Compound  Symmetry  System  Theory  Result  measured
Sc4PdAg  Cmmm  -  MACE-MPA-0 (machine-learned potential)  lowest optical phonon at the zone centre (negative if imaginary) 33.36 cm⁻¹  -
KLi2SbS4  I-42m  -  HSE06  calculated smallest direct gap 3.401 eV; shear modulus (Hill average) 14.09 GPa; Young's modulus (Hill average) 35.76 GPa; elastic constant C11 52.31 GPa; elastic constant C12 23.47 GPa; elastic constant C13 17.88 GPa  -
chalcopyrite LiInS2  I-42d  -  r²SCAN  volume 22.8 Å³ per atom  LiInS2 (Pna21): volume = 22.43 Å³/atom (diffraction)
SrCdCu4O6  Pmm2  +1.2% equibiaxial strain in (001)  r²SCAN  lowest optical phonon at the zone centre (negative if imaginary) 53.07 cm⁻¹  -
SrLaYAg  P4mm  -  r²SCAN  density of states within about 0.2 eV of the Fermi level 1.283 states/eV per atom; mean Fermi velocity 2.438 10⁵ m/s; Drude plasma energy (mean over directions) 2.753 eV; Drude plasma energy (in the basal plane) 3.062 eV; Drude plasma energy (along c) 1.995 eV; resistivity times mean free path, ρλ (mean over directions) 20.89 10⁻¹⁶ Ω m²  -
PbZrP2O8  P-3m1  -  LDA  elastic constant C33 113.8 GPa; elastic constant C44 47.77 GPa; Poisson's ratio (Hill average) 0.309; longitudinal speed of sound in a polycrystal 5.361 km/s; transverse speed of sound in a polycrystal 2.816 km/s; elastic Debye temperature 392.1 K  -
Ag2O3  Fdd2  -1% biaxial strain in the (100) plane  r²SCAN  volume 12.4 Å³ per atom  unstrained Ag2O3 (Fdd2): volume = 12.36 Å³/atom (diffraction)
fcc palladium  -  +0.8% strain applied along the [111] axis  optB88-vdW  density of states within about 0.2 eV of the Fermi level 2.312 states/eV per atom; mean Fermi velocity 2.779 10⁵ m/s; Drude plasma energy (mean over directions) 7.085 eV; Drude plasma energy (in the basal plane) 7.143 eV; Drude plasma energy (along c) 6.968 eV; resistivity times mean free path, ρλ (mean over directions) 4.392 10⁻¹⁶ Ω m²  unstrained Pd (Fm-3m): plasma energy = 5.5 eV, plasma energy = 5.67 eV (from infrared Drude fit, optical)